DFT results

hexagonal Ge5 Si1 in P63mc / PBEsol (remark: without LO-TO splitting) / highest optical phonon frequency at Γ: 384 cm⁻¹
cubic In2 Pt1 in Fm-3m, uniaxial [110] strain of +2.25%, laterally clamped / MACE-MPA-0 (machine-learned potential) / lowest Γ-point phonon frequency excluding acoustic modes (imaginary reported as negative): 114.3 cm⁻¹
orthorhombic Cd1 Cu2 S2 Sn1 Te2 in Fmm2, under 1 GPa pressure / PBEsol (remark: without LO-TO splitting) / highest optical phonon frequency at Γ: 293 cm⁻¹
rhombohedral ordered AlP0.2Sb0.8 in R3m / HSE06 / calculated band-gap energy: 0.9 eV
trigonal Cd1 Se2 Te1 Zn2 in P3m1 / PET-OMat-S+D3(BJ) (machine-learned potential) / lowest Γ-point phonon frequency excluding acoustic modes (imaginary reported as negative): 27.25 cm⁻¹
Ga2GeSe in I-42d / r2SCAN (remark: without LO-TO splitting) / highest optical phonon frequency at Γ: 296 cm⁻¹
ferroelectric LiTaO3 in R3c / PET-OMat-S (machine-learned potential) / lowest Γ-point phonon frequency excluding acoustic modes (imaginary reported as negative): 136.4 cm⁻¹ / orientation-averaged phonon thermal conductivity at room temperature: 5.758 W/m-K / in-plane (⊥ c) lattice thermal conductivity at room temperature: 5.184 W/m-K / lattice thermal conductivity κL along c at room temperature: 6.904 W/m-K / isotropic average of the lattice thermal conductivity tensor at room temperature in the absence of isotopic disorder: 5.769 W/m-K; vs experimental value: thermal conductivity 4.04 W/(m K) (congruent, 48.5% Li/(Li+Ta), bulk), thermal conductivity 4.2 W/(m K) (single crystal), thermal conductivity 4.4 W/(m K) (298 K)
monoclinic In1 O6 Sc3 Y2 in C2/m / HISS / mean atomic volume: 16 Å3/atom
monoclinic ordered Hf0.25Zr0.75B in Cm / PBEsol / formation energy: -0.7 eV per atom
w-BN in P63mc, +2.25% shear strain between [1-100] and [11-20] / r2SCAN / lowest Γ-point phonon frequency excluding acoustic modes (imaginary reported as negative): 486.2 cm⁻¹ / average high-frequency dielectric constant: 4.464 / static refractive index n(0) averaged over directions: 2.113; vs experimental value: unstrained BN (F-43m): refractive index 2.1 (300 K, infrared); unstrained BN (zincblende, F-43m): electronic permittivity 4.5
half-Heusler TiPtGe in F-43m, ε_biax = +1.6% in the (001) plane / PET-OMat-S (machine-learned potential) / mean atomic volume: 18 Å3/atom
trigonal As4 Ca1 Mg5 in P-3m1 / r2SCAN / formation energy: -1.0 eV per atom
Rb2HfBrI5 in I4mm / PET-MAD-S 1.6 (machine-learned potential) / lowest Γ-point phonon frequency excluding acoustic modes (imaginary reported as negative): -28.11 cm⁻¹
tetragonal ordered Mg0.2Cd0.8O in I4/m, ε_biax = +2% in the (100) plane / LDA / DOS near EF (about ±0.2 eV): 0.116 states/eV per atom
rhombohedral Cr2 O6 Sb1 Sc1 in R3 / r2SCAN (remark: not the ground state; without LO-TO splitting) / highest optical phonon frequency at Γ: 675 cm⁻¹
hexagonal Ge5 Pb1 in P63mc / PBEsol / compression modulus: 56 GPa
orthorhombic ordered Si0.25Ge0.75SSe in Imm2 / rVV10 / conduction-band effective mass: 0.19 m₀
monoclinic ordered Si1.5Ge0.5C3 in Cm / r2SCAN (remark: doubtful: the cell and its end members may not have kept one structure) / enthalpy of mixing ΔH_mix from the C2/m end members Si2C3 and Ge2C3: 3.477 meV atom⁻¹
rhombohedral O3 Pb1 Zr1 in R-3 / optB88-vdW (remark: doubtful: it relaxed to a cell whose proportions differ from the given one's by over 8%) / mean atomic volume: 16 Å3/atom; vs experimental value: O3 Pb1 Zr1 (Pbam): volume 14.27 Å³/atom (100 K, diffraction)
orthorhombic ordered RbCuS0.5Se0.5 in Amm2, at the lattice parameters of Cs2Cu2SSe / r2SCAN+D3(BJ)-ATM / static dielectric constant ε0: 9
TiMnRhGe in F-43m / PET-OMat-S (machine-learned potential) / Hill-averaged shear modulus GH: 102.7 GPa / aggregate Young's modulus Y (VRH): 261.3 GPa / elastic stiffness c11: 338.5 GPa / elastic stiffness c12: 117.2 GPa / elastic stiffness c44: 97.77 GPa / Poisson's ratio νH in the Hill approximation: 0.272
orthorhombic As1 Ga1 In2 P2 in Imm2 / r2SCAN / formation energy: -0.4 eV per atom
delafossite ScCuO2 in R-3m, ε_biax = +1% in the (11-20) plane / optB88-vdW / lowest Γ-point phonon frequency excluding acoustic modes (imaginary reported as negative): 128.6 cm⁻¹
orthorhombic Br4 O4 Sc3 V1 in Fmm2, under 6 GPa pressure / LDA (VWN) / net magnetic moment μ: 0.2 μB per atom